DFT results

1. InTaTiC [P-3m1, trigonal]: r2SCAN cell volume per atom 15.3 Å³ per atom
2. NASICON-type sodium dizirconium tris(phosphate): r2SCAN cell volume per atom 14.3 Å³ per atom [experimental value: volume 14.15 Å³/atom (diffraction)]
3. Ca3N4 [C2/m, monoclinic]: r2SCAN cell volume per atom 15.4 Å³ per atom
4. Fe8Ge2B3 [Pmmn, orthorhombic]: r2SCAN cell volume per atom 10.4 Å³ per atom
5. Cu2MgSrGe2 [P-3m1, trigonal]: r2SCAN cell volume per atom 19.0 Å³ per atom
6. Mg2Mn3CrS8 [C2/m]: r2SCAN cell volume per atom 19.2 Å³ per atom
7. Ga3Nb3Ti7Sb3 [P-62m, hexagonal]: r2SCAN cell volume per atom 17.6 Å³ per atom
8. AuGa4Se7 [Pmn21]: r2SCAN+rVV10 cell volume per atom 27.3 Å³ per atom
9. Au5Y6 [Immm, orthorhombic]: r2SCAN cell volume per atom 24.7 Å³ per atom
10. RuZrB4 [Pbam, orthorhombic]: r2SCAN cell volume per atom 9.5 Å³ per atom
11. Pd2SrAs2 [P4/nmm, tetragonal]: r2SCAN cell volume per atom 20.0 Å³ per atom
12. LaY2MgCo [P4/mmm]: r2SCAN cell volume per atom 29.5 Å³ per atom
13. ZnPd3Ca2Si4 [P-4m2, tetragonal]: r2SCAN cell volume per atom 17.5 Å³ per atom
14. Ba7PtAg4 [Cm]: r2SCAN cell volume per atom 42.0 Å³ per atom
15. Ba4AsPBr2 [P2/m, monoclinic]: r2SCAN+rVV10 cell volume per atom 37.5 Å³ per atom
16. RuCdCl6 [C2/m, monoclinic]: r2SCAN+rVV10 cell volume per atom 28.1 Å³ per atom
17. AgSbCl6 [P42/m]: r2SCAN+rVV10 cell volume per atom 25.2 Å³ per atom
18. SnGaMgSc [Pmmm, orthorhombic]: r2SCAN cell volume per atom 20.3 Å³ per atom
19. Ba4Mg3Zn [P4/mmm]: r2SCAN cell volume per atom 39.8 Å³ per atom
20. La4CoSnBi [Cmcm]: r2SCAN cell volume per atom 32.0 Å³ per atom
21. ScPmK2Se4 [P2/m, monoclinic]: r2SCAN+rVV10 cell volume per atom 27.9 Å³ per atom
22. Re3Sc2Si4 [P41212, tetragonal]: r2SCAN cell volume per atom 15.0 Å³ per atom [experimental value: volume 15.04 Å³/atom (diffraction)]
23. ZnAu6Mg [P4/mmm, tetragonal]: r2SCAN cell volume per atom 17.0 Å³ per atom
24. SrHF [Pnma]: r2SCAN cell volume per atom 16.4 Å³ per atom